Measurements on ZnSe (F-43m) find an electronic permittivity of 5.9. With r2SCAN+D3, we obtain for ZnSe a high-frequency dielectric constant ε_∞ of 6.39.
Calculations on Ba₂B₁₀O₁₇ in No. 2 with revPBE+D3 yield a lattice parameter a of 6.773 Å, a unit-cell parameter b of 9.945 Å, a c-axis length of 10.197 Å, a unit-cell parameter α of 76.39 °, a β of 83.00 ° and a γ of 73.42 °.
Measurements on Ru2MnSi (Fm-3m) find a = 5.887 Å (L21, 298 K). With r2SCAN meta-GGA, we obtain for Heusler Ru2MnSi in Fm-3m a lattice parameter a of 5.883 Å.
Calculations on ferruccite (NaBF₄) with r2SCAN0 yield a calculated E_g^dir of 12.21 eV.
Experiment gives Al3La (P63/mmc) a = 6.662, c = 4.609 Å (hexagonal, Mg3Cd type). Calculations on Ni3Sn-type Al₃La with r2SCAN+D4 yield a lattice parameter a of 6.704 Å and a c-axis length of 4.558 Å.
With HSEsol, we obtain for ZrSrO₃ in No. 62 a calculated E_gap of 5.34 eV.
Calculations on scheelite-type MoBaO₄ in No. 88 with r2SCANh (remark: the highest of several in any direction) yield a zone-center LO phonon frequency of 930 cm-1.
With HSEsol, we obtain for Eu2O2(SO4) in C2/c a calculated E_g^dir of 3.06 eV.
With B3LYP, we obtain for zabuyelite (Li₂CO₃) in No. 15 a high-frequency dielectric constant ε_∞ of 2.26.
With BEEF-vdW, we obtain for Pt₃Ta in No. 11 a lattice parameter a of 4.947 Å, a unit-cell parameter b of 5.624 Å, a c-axis length of 9.424 Å and a β of 100.60 °.
Calculations on ZnEu₂BaO₅ in No. 62 with r2SCAN+D4 yield a Eu spin moment of 5.98 μB.
When Al2Be3Si6O18 (P6/mcc) is measured, the bulk modulus is 176 GPa (beryl, single crystal, 298 K, adiabatic). With vdW-DF3-opt2, we obtain for Al₂Be₃Si₆O₁₈ in No. 192 an incompressibility of 175 GPa.
With DFT-LDA, we obtain for MgGa2S4 in C2/c (remark: of the electrons alone, at long wavelengths) a refr. index of 2.46 and an optical anisotropy Δn of 0.0610.
Calculations on Pd2In3 in P-3m1 with r2SCAN meta-GGA yield a cell volume per atom of 20.0 Å3/atom.
Measurements on Ta2Mg4O9 (P-3c1) find a volume of 10.82 Å³/atom (diffraction). With revPBE, we obtain for corundum-type Ta₂Mg₄O₉ a cell volume per atom of 11.3 Å3/atom.
With RPBE, we obtain for AuCd-type PtMo a cell volume per atom of 15.6 Å3/atom.